Calculated properties

Q: What does MACE-MPA-0 (machine-learned potential) give for W5Ru3 (Pm) (remark: without LO-TO splitting)?
A: The highest-frequency Γ mode without LO–TO splitting is 177 cm^-1.

Q: What does vdW-DF2 give for Pd3TeS3Se2 (P3m1)?
A: The formation enthalpy is -0.23 eV per atom.

Task: estimate the SevenNet-0 (machine-learned potential) result for GeMg3S4 (I-42m) (remark: doubtful: the cell is unstable against strain in DFT).
Answer: elastic constant C44 2.15 GPa, Voigt-Reuss-Hill Poisson ratio ν_VRH 0.449, longitudinal sound velocity vl (polycrystalline) 4.627 km/s, S-wave velocity of the polycrystalline material 1.411 km/s and ΘD (elastic) 164.9 K

Task: estimate the DFT (r2SCAN) result for DyRuSi3 (I4mm).
Answer: spin polarisation near the Fermi level -62.70 % and largest single-site spin moment (m_max) 4.711 Bohr magnetons

Task: estimate the hybrid DFT (HSE06) result for Cu2RhTa (I-4m2) (remark: doubtful: it includes the strain energy of another functional's geometry).
Answer: formation enthalpy -0.22 eV per atom

Q: What does TM give for PtTi3 (P6_3/mmc)?
A: The N(E) within ~0.2 eV of EF is 1.242 states/eV per atom.

Task: estimate the hybrid DFT (HSE06) result for CrTa5 (C2/m) ([001] axis strained uniaxially by -1%).
Answer: theoretical energy band gap 0.00 eV

Task: estimate the DFT-PBEsol result for InGa4P5 (I-4m2) (on the lattice of InGa4As5).
Answer: lowest Γ-point phonon frequency excluding acoustic modes (imaginary reported as negative) 63.16 cm^-1

Q: What does PET-OMAD-S (machine-learned potential) give for chalcopyrite CdSiAs2 (I-42d)?
A: The atomic volume is 23.7 Å^3/atom.

Q: What does DFT (r2SCAN) give for CsHTe3 (P2_1)?
A: The D_calc is 4.192 g cm⁻³, the mean nearest-neighbor separation is 2.528 angstrom, the unit-cell parameter a is 5.971 angstrom, the lattice constant b is 9.628 angstrom, the unit-cell parameter c is 7.715 angstrom and the lattice parameter β (conventional cell) is 112.7 degrees.

Task: estimate the hybrid DFT (HSE06) result for In2Sr3Zn (P4/mmm).
Answer: formation enthalpy -0.35 eV per atom

Task: estimate the DFT-PBEsol result for Cu2Ge4MoTi (P4mm) (remark: doubtful).
Answer: ρab (phonon-limited, 300 K) 87.64 μΩ cm, phonon contribution to the c-axis resistivity at 300 K 102.4 μΩ cm, dimensionless electron–phonon coupling λel-ph 0.337 and electron mean free path (EMFP) at 300 K 4.775 nm

Task: estimate the hybrid DFT (HSE06) result for Mg2Zn6Zr (P6/mmm).
Answer: N(E) within ~0.2 eV of EF 0.388 states/eV per atom

Q: What does hybrid DFT (HSE06) give for CaMnP2Rh (I-4m2) ([100] axis strained uniaxially by +0.5%) (remark: without LO-TO splitting)?
A: The highest-frequency Γ mode without LO–TO splitting is 403 cm^-1.

Q: What does hybrid DFT (HSE06) give for CaF2-type nickel disilicide (under biaxial strain of +2.25% in the (110) plane, other dimensions fixed) (remark: without LO-TO splitting)?
A: The highest-frequency Γ mode without LO–TO splitting is 319 cm^-1.

Q: What does DFT-PBEsol give for chalcopyrite copper aluminum disulfide (under biaxial strain of -3% in the (110) plane)?
A: The atomic volume is 17.4 Å^3/atom.
As measured, unstrained CuAlS2 (I-42d) has a volume of 18.57 Å³/atom (diffraction).

Task: estimate the vdW-DF-cx result for AlSiCN (P3m1) (-1.2% biaxial strain in the (0001) plane).
Answer: atomic volume 10.4 Å^3/atom

Task: estimate the DFT (r2SCAN) result for cesium triiodide (R-3m).
Answer: maximum phonon frequency at Γ (simulation cell) 138.6 cm^-1

Q: What does DFT (LDA) give for LT-zirconium molybdate (under biaxial strain of -0.8% in the (001) plane)?
A: The theoretical minimum vertical band gap is 3.263 eV.

Q: What does PBEsol+DMFT give for TaMo2C (P63/mmc)?
A: The maximum dynamically screened moment of a d shell in the paramagnetic state is 0.074 Bohr magnetons, the maximum short-time (τ = 0) d-shell moment is 1.736 Bohr magnetons and the ratio of the quasiparticle effective mass to the band mass is 1.049.

Q: What does DFT-PBEsol give for CrGe2 (P6_222)?
A: The arithmetic mean of the Voigt and Reuss shear moduli is 109.5 GPa, the Hill Young's modulus EH is 268.1 GPa, the elastic constant C11 is 292.0 GPa, the elastic constant C12 is 73.56 GPa and the elastic constant C13 is 99.29 GPa.

Q: What does LDA (VWN) give for C2Hf3Sn2Zr (P3m1)?
A: The N(E) within ~0.2 eV of EF is 0.381 states/eV per atom.

Q: What does DFT-PBEsol give for CsMg4P3 (P4/mmm)?
A: The hole effective mass mh* harmonically averaged over directions is 1.246 m₀, the arithmetic mean of the Voigt and Reuss shear moduli is 20.95 GPa, the Hill Young's modulus EH is 51.42 GPa, the elastic constant C11 is 88.80 GPa and the elastic constant C12 is 15.92 GPa.

Q: What does vdW-DF2 give for copper aluminum oxide (I-42d)?
A: The theoretical energy band gap is 0.00 eV.